When C54-TiSi2 (uniaxial strain ∥ [100]: +2.4%) is calculated with MACE-MPA-0 (machine-learned potential) (remark: without LO-TO splitting), the top optical phonon is 357 cm-1. When SrTiNb2O8 (space group No. 12) is calculated with DFT-PBEsol (remark: without LO-TO splitting), the top optical phonon is 903 cm-1. We ran DFT-HSE06 on InAl2AsBi2 (space group No. 156) (same cell size and shape as InAl2AsSb2) (remark: without LO-TO splitting) and found that its top optical phonon is 330 cm-1. When WAl3 (space group No. 221) is calculated with vdW-DF3-opt2 (remark: without LO-TO splitting), the top optical phonon is 345 cm-1. When Fe3GeAl2 (space group No. 123) is calculated with PET-OMat-S (machine-learned potential) (remark: without LO-TO splitting), the top optical phonon is 334 cm-1. When WSSe (space group P-6m2) (+2.4% shear strain between [1-100] and [0001]) is calculated with r2SCAN+D3(BJ) (remark: without LO-TO splitting), the top optical phonon is 431 cm-1. In the lab, WSSe (Janus 2H-type monolayer, P3m1) shows a highest zone-centre phonon of 423 cm⁻¹ (monolayer, 10 K, Raman). We ran DFT-PBEsol on ScHfZnIn (space group No. 99) (remark: without LO-TO splitting) and found that its top optical phonon is 208 cm-1. When Sr2SnO4 (space group No. 64) ((100) biaxial strain, ε = -2%) is calculated with rigid-ion Morse (force field) (remark: doubtful; without LO-TO splitting), the top optical phonon is 783 cm-1. We ran DFT-PBEsol on T-YNbO4 (uniaxially strained by +1.5% along [001], zero transverse strain) (remark: without LO-TO splitting) and found that its top optical phonon is 785 cm-1. Measurements on unstrained YNbO4 (M fergusonite (monoclinic), C2/c) find a highest zone-centre phonon of 815 cm⁻¹ (powder, Raman-active modes only, Raman spectroscopy). We ran SevenNet-0 (machine-learned potential) on Zr4Cu3In (space group No. 123) (remark: without LO-TO splitting) and found that its top optical phonon is 176 cm-1. When CuHg2BS4 (space group No. 82) is calculated with vdW-DF3-opt1 (remark: without LO-TO splitting), the top optical phonon is 602 cm-1. We ran DFT-r2SCAN on BeMg2O3 (space group No. 44) (remark: without LO-TO splitting) and found that its top optical phonon is 732 cm-1.